formula, symmetry, case, theory, remark, net spin moment [μB per atom], lab value
CsRb2MnO4, I-42m, -, ωB97X, -, 0.2, -
Al2CdCo4Mn, Pmmm, using the MnCo4Al2In cell parameters, hybrid DFT (HSE06), -, 1.3, -
F2NiPt, R-3m, -, DFT (LDA), -, 0.5, -
Ir4Co5Ni, P-6m2, -, DFT (PBEsol), -, 0.9, -
LuMn6Se8, Fm-3m, uniaxial strain ε = -1% along [111], hybrid DFT (HSE06), not the ground state, 1.9, -
Fe2Ni, P-3m1, -, DFT (PBEsol), -, 2.0, -
CoHfIrSc, F-43m, -, MS-PBEl, -, 0.3, -
Co2Rh2NiAg, Amm2, on the lattice of Co2Cu2NiAg, DFT (r2SCAN), -, 1.0, -
C20H12N4NiS8, P-1, at 4 GPa, rVV10, -, 0.0, -
CdMnNbO6Zn, P1, FM, TASK, -, 0.4, -
CrHf2Si2, C2/m, FM, DFT (PBEsol), -, 0.1, -
Fe2Mn, Fmmm, (001) plane strained biaxially by +1.6%, DFT (PBEsol), -, 1.7, -
HHoSe, P-6m2, -, DFT (r2SCAN), not the ground state, 1.3, -
CeInZn, P63/mmc, -, DFT (r2SCAN), -, 0.5, -
FePS4, C2/m, -, DFT (LDA), -, 0.2, -
Cs2F4O2Pu, C2/m, -, hybrid DFT (HSE06), -, 0.2, -
Cr2TaWN4, P3, -, DFT (r2SCAN), -, 0.3, -
CoCu3In2, Cm, -, DFT (LDA), -, 0.2, -
BiFeO6Pb2, Fm-3m, -, DFT (LDA), -, 0.4, -
MgMnMo2O8, P2, +1% biaxial strain in the (010) plane, hybrid DFT (HSE06), -, 0.4, -
MoS2SnTe2, P-3m1, using the ZrSnS2Te2 cell parameters, hybrid DFT (HSE06), -, 0.4, -
AlLa2NiO6, R-3, magnetic moments reversed on every other (0001) plane, DFT (PBEsol), -, 0.0, -
CrO4Pd, Cmmm, FM configuration, rMS-RPBEl, -, 0.3, -
Ni3In, Pm-3m, spins alternating (111) planes, DFT (PBEsol), -, 0.0, -
FeGeRhTi, F-43m, -, DFT (PBEsol), -, 0.3, -
ClFeKO6, P312, at 5 GPa, DFT (r2SCAN), -, 0.2, -
neptunium monophosphide (NpP), Pm-3m, -, DFT (PBEsol), -, 1.9, -
L10 NiFe, P4/mmm, +2.25% shear strain between [100] and [001], DFT (PBEsol), -, 1.6, "unstrained Fe0.5Ni0.5 (alloy, Fm-3m): saturation moment per atom = 1.65 μB (magnetisation)"
ErPdAs2, P4/nmm, on the lattice of UPdAs2, HISS, -, 0.7, -
MnSb2Sr, P4/nmm, (001) plane strained biaxially by +0.75%, TPSS, -, 0.0, -
Co3Ge2S2, R-3m, -, DFT (LDA), -, 0.1, -
Ta2Fe3Co, P63/mmc, -, N12, -, 0.4, -